PET-OMat-S (machine-learned potential) run on rhombohedral Ti2TaN3 in #155 finished: G_VRH = 190.8 GPa, isotropic Young's modulus in the Voigt–Reuss–Hill (VRH) scheme = 465.6 GPa, single-crystal elastic constant C11 = 520.9 GPa, single-crystal elastic constant C12 = 128.5 GPa, single-crystal elastic constant C13 = 130.3 GPa, single-crystal elastic constant C33 = 698.5 GPa
LAK run on orthorhombic Hf3ZrC4 in #65 finished: calculated band gap Eg = 0.0 eV
DFT (r2SCAN) run on LiAgMoO4 in I-4 finished: unit cell dimension a = 5.078 angstrom, cell parameter along the c axis = 8.511 angstrom, mass density = 4.157 g cm⁻³, mean NN distance = 1.878 angstrom
DFT (r2SCAN) run on monoclinic PbThRb2SeS3 in #6 finished: heat of formation = -1.6 eV atom⁻¹
DFT (PBEsol) run on cubic Cd3MgO4 in #215, under uniaxial strain of +1.5% in the [110] direction (remark: without LO-TO splitting) finished: highest-frequency Γ mode without LO–TO splitting = 489 cm^-1
DFT (r2SCAN) run on tetragonal VAgBaLiSe4 in #82 finished: net spin moment = 0.1 Bohr magnetons per atom
DFT (PBEsol) run on Ba2MgCd3Ge4 in C222, -1% biaxial strain in the (001) plane (remark: without LO-TO splitting) finished: highest-frequency Γ mode without LO–TO splitting = 244 cm^-1
DFT (LDA) run on MgZnO2 in I41/amd, at 5 GPa finished: calculated minimum direct band gap = 3.672 eV; vs expt.: MgZnO2 (alloy, P63mc): band gap = 4.5 eV (film)
DFT (r2SCAN) run on B3 BeS, (110) biaxial strain, ε = -2% finished: volume per atom = 14 Å3/atom
DFT (r2SCAN) run on tetragonal AlAgGeSe4 in #82 finished: heat of formation = -0.6 eV atom⁻¹
DFT (r2SCAN) run on monoclinic SnZnLi2S2Se2 in #5 finished: conduction-band effective mass = 0.24 mₑ
DFT (PBEsol) run on BaSrF4 in P4/mmm, 1 + 1 superlattice finished: G_VRH = 29.58 GPa, isotropic Young's modulus in the Voigt–Reuss–Hill (VRH) scheme = 77.41 GPa, isotropic Poisson ratio (VRH) = 0.309, longitudinal sound velocity vl (polycrystalline) = 4.747 km s⁻¹, polycrystalline transverse sound velocity = 2.498 km s⁻¹, Debye temperature (elastic) = 319.9 K
DFT (PBEsol) run on tetragonal Sn2BaS3 in #139 finished: volume per atom = 27 Å3/atom; vs expt.: Sn2BaS3 (P21/m): volume = 26.70 Å³/atom (diffraction)
PBEsol+DMFT run on tetragonal Ta2ZrTiGe2 in #107 finished: largest screened d-shell local moment in the paramagnetic phase = 0.113 μ_B, instantaneous d-shell moment (maximum over sites) = 1.620 μ_B, effective mass enhancement = 1.060
DFT (PBEsol) run on orthorhombic Ti2Hf2N3 in #44 finished: calculated band gap Eg = 0.0 eV
DFT (r2SCAN) run on Ga3AlP4 in P-4m2, +0.75% biaxial strain in the (001) plane finished: volume per atom = 20 Å3/atom